Calculated properties

GGA-PBEsol predicts that PbTiAs2O8 (#147) (in the BaTiAs2O8 lattice) has an onset of the high-absorption region (α ≥ 10/μm) of 3.129 eV, a reflectance at 589 nm of 16.76 %, a 589 nm refractive index of 2.386, a 589 nm extinction coefficient of 0.000, a 193 nm refractive index of 1.664 and a 193 nm extinction coefficient of 1.368.
HSEsol predicts that tetragonal TiIr (+1.6% [110] uniaxial strain, lateral dimensions fixed) has a density of electronic states g(E) within roughly 0.2 eV on either side of the Fermi level of 0.599 states/eV per atom, a ⟨vF⟩ of 5.666 10⁵ m/s, a total energy per atom referenced to zero strain of 4.242 meV per atom and a stress along the uniaxial loading direction (positive for tension) of 5.668 GPa.
GGA-PBEsol predicts that Sr2SiPtO6 (#87) (remark: without LO-TO splitting) has a maximum zone-center phonon frequency (no LO-TO splitting) of 770 cm⁻¹.
r²SCAN predicts that LaYSbBi (R3m) has a cell length a of 4.556 Å, a unit cell dimension c of 22.27 Å, a density ρ of 6.949 g/cm3 and an average nearest-neighbor distance ⟨dNN⟩ of 3.183 Å.
GGA-PBEsol predicts that CaV2O6 (calcium metavanadate) (#12) (ε_biax = -2.4% in the (001) plane) has a cell volume per atom of 14.1 Å³/atom.
GGA-PBEsol predicts that CoPt12Li3 (#123) has an E_form of -0.31 eV/atom.
SevenNet-l3i5 (machine-learned potential) predicts that Mg4Nb2O9 (P63/m) has an elastic stiffness constant C44 of 44.08 GPa, a Poisson's ratio (Voigt–Reuss–Hill average) of 0.290, an aggregate compressional wave velocity VP of 6.896 km/s, a transverse wave speed cT in a polycrystalline solid of 3.752 km/s and an elastic Debye temperature θD of 552.1 K.
HSE gives Be3CdS4 (P-43m) a cell volume per atom of 16.8 Å³/atom.
In the lab, AgAlO2 (Pna21) shows a band gap of 2.95 eV (powder). AM05 gives 2H-silver aluminate a computed bandgap energy of 1.53 eV.
HSE predicts that Fe6GaCd (P4/mmm) (remark: doubtful: it relaxed to a cell whose proportions differ from the given one's by over 8%) has a density of electronic states g(E) within roughly 0.2 eV on either side of the Fermi level of 0.246 states/eV per atom, a spin polarisation of the electronic states near the Fermi level of 0.38 %, a modulus of rigidity (Hill average) of 53.49 GPa, an aggregate Young's modulus Y (VRH) of 140.4 GPa, an elastic stiffness constant C11 of 225.1 GPa and an elastic stiffness constant C12 of 31.36 GPa.
GGA-PBEsol predicts that Sb4GaP3As2 (#8) has an E_form of 0.03 eV/atom.
DD-RSH-CAM gives ZnZrF6 (P-31c) (on the lattice of ZnTiF6) a computed bandgap energy of 12.38 eV.
GGA-PBEsol gives FeS (P-6m2) (at 12 GPa) (remark: not the ground state) a volumetric change of -7.891 %.
HSE predicts that AlGa3Sn4Se4 (#6) (in the AlGa3Sn4Te4 lattice) has a density of electronic states g(E) within roughly 0.4 eV on either side of the Fermi level of 0.110 states/eV per atom.
GGA-PBEsol gives Ba3HfZr2Sb6 (C2/m) an elastic Debye temperature θD of 211.3 K.
r2SCANh gives Rb2PdO2 (#71) a computed minimum vertical band gap of 2.750 eV.